Calculated properties

Mg2Ru5Sn3 (space group R-3m) by r²SCAN -> computed electronic band gap 0.0 eV
UPdAs (space group C2/m) by r²SCAN -> energy of the lowest non-ferromagnetic order relative to the ferromagnetic state 34 meV per magnetic atom
BeSiO3 (space group Ibca) by HSE06 -> volume 11 Å^3/atom
K2MnSe2 (space group Ibam) by r²SCAN -> computed smallest direct gap 2.72 eV
ScMgPd (space group P-62m) by r²SCAN -> total magnetic moment per atom 0.0 Bohr magnetons per atom
Hg3Te2I2 (space group R32) by HSE06 -> computed electronic band gap 2.5 eV [expt.: Hg3Te2I2 (C2/c): band gap = 1.93 eV]
cubic perovskite CsCdF3 (space group Pm-3m) by PBE0 -> computed smallest direct gap 7.34 eV, theoretical density 5.50 g/cc, energy relative to competing phases -16 meV per atom [expt.: density = 5.639 g/cm³ (perovskite (cubic), 298 K, X-ray)]
K3CoCl5 (space group P4/mmm) by r²SCAN+rVV10 -> volume 24 Å^3/atom
aluminum fluoride (space group P4_132) by r²SCAN -> ΔHf -3.7 eV per atom [expt.: AlF3 (R-3c): formation enthalpy = -1510.4 kJ/mol (single crystal, 298.15 K, fluorine combustion calorimetry)]
TbNiAs (space group P6_3/mmc) by PBE (remark: 4f moments left out) -> total magnetic moment per atom 0.0 Bohr magnetons per atom
SrCaPt (space group Pnma) by r²SCAN -> volume 28 Å^3/atom
AgAuOF2 (space group Pnma) by PBE -> ΔHf -0.7 eV per atom
SrFe2OSe2 (space group Pmmn) by r²SCAN -> total magnetic moment per atom 0.0 Bohr magnetons per atom
TmCrO3 (space group Pnma) by PBE -> modulus of elasticity in shear 96.8 GPa, elastic modulus 249 GPa
Th2Al3C4 (space group P3m1) by PBE -> ΔHf -0.2 eV per atom
rubidium tetrachloroferrate(III) (space group Pnma) by r²SCAN+U+rVV10 -> theoretical density 2.63 g/cc
Mn2SnO6 (space group P4_2/mnm) by PBE -> total magnetic moment per atom 0.0 Bohr magnetons per atom
full-Heusler Rh2MnGe by r²SCAN -> maximum magnetic moment on an individual atom 3.87 μB, μ0M 1.06 T, abs(P(EF)) 83 %, energy of the lowest non-ferromagnetic order relative to the ferromagnetic state 47 meV per magnetic atom [expt.: saturation moment per atom = 1.07 μB (L2_1)]
MnO(SeO3) (space group P2_1/m) by r²SCAN -> ΔHf -1.3 eV per atom
KZnAuS2 (space group Cmme) by r²SCAN+rVV10 -> total magnetic moment per atom 0.0 Bohr magnetons per atom
titanium dioxide (space group Imma) by HSE06 -> computed smallest direct gap 4.73 eV, theoretical density 2.40 g/cc, energy relative to competing phases 47 meV per atom [expt.: TiO2 (anatase, I41/amd): smallest direct gap = 3.5 eV; TiO2 (rutile, P42/mnm): density = 4.25 g/cm³ (synthetic)]
CsMnO4 (space group I41/amd), no spin by r²SCAN -> volume 19 Å^3/atom [expt.: CsMnO4 (Pnma): volume = 19.32 Å³/atom (diffraction)]
SrNi5Ge2P (space group Cmcm) by r²SCAN -> volume 14 Å^3/atom
UPt2Ge2 (space group P4/nmm) by r²SCAN -> computed electronic band gap 0.0 eV [expt.: band gap = 0 eV (CaBe2Ge2 type, a metal, no gap)]
KCdP (space group P-6m2) by r²SCAN -> B0 33 GPa
Ti3V2P3 (space group P63/mcm) by PBE -> volume 14 Å^3/atom
NbRuB (space group Pmma) by r²SCAN -> theoretical density 9.33 g/cc, energy relative to competing phases 9 meV per atom, cohesive energy of the solid 6.93 eV per atom, DOS at the Fermi level 0.52 per eV per atom
Rb3TaS4 (space group I-43m) by G0W0@r²SCAN, before the exciton -> computed G₀W₀ quasiparticle gap (excitonic effects neglected) 4.62 eV
calcium ferrite (space group Cmmm) by r²SCAN+U -> computed electronic band gap 2.1 eV [expt.: CaFe2O4 (orthorhombic, Pnma): band gap = 1.9 eV]
K2Mn2Fe8TiO17 (space group R-3m) by r²SCAN+U -> total magnetic moment per atom 0.0 Bohr magnetons per atom
MgScAlO4 (space group R3m) by r²SCAN -> volume 11 Å^3/atom
MnCr2O7 (space group R-3) by r²SCAN+U -> total magnetic moment per atom 0.0 Bohr magnetons per atom